Simulation summary

With r²SCAN, we obtain for Y2Cr2O7 in Fd-3m a cell volume per atom of 11 Å³/atom.

Calculations on monoclinic cadmium aluminum selenide in Pc with HSEsol yield a cell volume per atom of 25 Å³/atom. In the lab, CdAl2Se4 (I-4) shows a volume of 25.20 Å³/atom (diffraction).

With r²SCAN, we obtain for rhombohedral AlGe2TaO6 in R3 a cell volume per atom of 15 Å³/atom.

Calculations on hexagonal zirconium telluride Zr2Te in P6_3/mmc with r²SCAN yield a cell volume per atom of 25 Å³/atom.

With r²SCAN, we obtain for tetragonal lanthanum platinum silicide La3Pt2Si6 in P-4m2 a cell volume per atom of 20 Å³/atom.

Calculations on rhombohedral Ti-Be compound Ti2Be17 in R-3m with r²SCAN yield a cell volume per atom of 9 Å³/atom.

With r²SCAN, we obtain for K2B2S3O13 in R32 a cell volume per atom of 14 Å³/atom.

With PBE, we obtain for orthorhombic lithium barium vanadium sulfide LiBaVS4 in I222 a cell volume per atom of 26 Å³/atom.

With r²SCAN, we obtain for Co4B3P in P21/m a cell volume per atom of 9 Å³/atom.

With r²SCAN, we obtain for cubic scandium nickel antimonide ScNi2Sb in Fm-3m a cell volume per atom of 15 Å³/atom.

With r²SCAN, we obtain for monoclinic sodium nickel cobalt oxide Na3Ni2CoO6 in C2/m a cell volume per atom of 10 Å³/atom.

Calculations on RuSbS in P21/c with PBE yield a cell volume per atom of 19 Å³/atom.

With r²SCAN+U, we obtain for SrV2Cl6 in P-31m a cell volume per atom of 25 Å³/atom.

With r²SCAN+U, we obtain for Cr2F5 in C2/c a cell volume per atom of 13 Å³/atom. When it is measured, the volume is 12.85 Å³/atom (diffraction).

With r²SCAN+rVV10, we obtain for Tl5ScO4 in P21/m a cell volume per atom of 20 Å³/atom.

With r²SCAN, we obtain for Ta4MnB5 in Cmcm a cell volume per atom of 11 Å³/atom.

With PBE, we obtain for GdMg7 in Im-3m a cell volume per atom of 25 Å³/atom.

Calculations on TiVBr2Cl2 in P2/c with r²SCAN+rVV10 yield a cell volume per atom of 23 Å³/atom.

Calculations on monoclinic silver iron chromium fluoride AgFeCrF7 in Cc with r²SCAN+rVV10 yield a cell volume per atom of 12 Å³/atom.

Calculations on Rh3Ge in Pm-3m with r²SCAN yield a cell volume per atom of 14 Å³/atom.

Calculations on CaEu(CO3)2 in Pmn21 with r²SCAN yield a cell volume per atom of 12 Å³/atom.

With r²SCAN+rVV10, we obtain for monoclinic cesium chromium sulfide Cs2Cr3S4 in Cm a cell volume per atom of 26 Å³/atom.

With r²SCAN+U, we obtain for FeTcF6 in P-1 a cell volume per atom of 13 Å³/atom.

With PBE, we obtain for CsTlI4 in I-4 a cell volume per atom of 55 Å³/atom.